With PET-OMAD-S+D3(BJ) (machine-learned potential), we obtain for In3AlGaAs5 in Cm a Voigt–Reuss–Hill shear modulus of 27.81 GPa, a Young's modulus (Voigt–Reuss–Hill average) of 72.74 GPa, a maximum phonon frequency at Γ (simulation cell) of 348.8 cm-1, a mixing energy relative to In<sub>3</sub>Ga<sub>2</sub>As<sub>5</sub> and In<sub>3</sub>Al<sub>2</sub>As<sub>5</sub> in the Imm2 structure of 0.161 meV atom⁻¹, a Poisson's ratio (Voigt–Reuss–Hill average) of 0.308 and a hardness (Vickers, empirical estimate) of 4.199 GPa.

With SCAN, we obtain for a Ni-for-Li substitution in SnPt<sub>2</sub>Li in P6<sub>3</sub>/mmc (substituted fraction x = 1/8) a density of states within about 0.4 eV of the Fermi energy of 0.462 states/eV per atom.

Calculations on TaZrO<sub>4</sub> in I4<sub>1</sub>md with DFT (PBE) yield a density of states within about 0.4 eV of the Fermi energy of 0.437 states/eV per atom.

Calculations on a S-for-P substitution in zinc-blende AlP (substituted fraction x = 1/16) with DFT (PBEsol) yield a ΔE<sub>sub</sub> of 0.12 eV.

With DFT-LDA, we obtain for rutile TiO2 in P42/mnm a mean atomic volume of 10.1 A^3/atom. Measurements on it find a volume of 10.41 Å³/atom (diffraction).

With revPBE, we obtain for CrNaSe<sub>2</sub>(11-20) in R-3m (film thickness 7.6 Å) (remark: doubtful: it includes the strain energy of another functional's geometry) a surface energy per unit area of 0.50 J/m2.

With vdW-DF-cx, we obtain for MgO in Fm-3m a mean atomic volume of 9.7 A^3/atom. In the lab, MgO (Fm-3m) shows a volume of 9.28 Å³/atom (77 K, diffraction).

With SCAN, we obtain for Mo<sub>2</sub>SbS<sub>2</sub> in P2<sub>1</sub>/m a density of states within about 0.4 eV of the Fermi energy of 0.305 states/eV per atom.